Computed values

trigonal tellurium, -0.8% uniaxial deformation along [11-20]
functional: PET-OMAD-S+D3(BJ) (machine-learned potential)
remark: doubtful; without LO-TO splitting
highest optical phonon frequency at Γ: 107 cm^-1
lab value: unstrained Te (P3221): highest zone-centre phonon = 142 cm⁻¹ (Raman)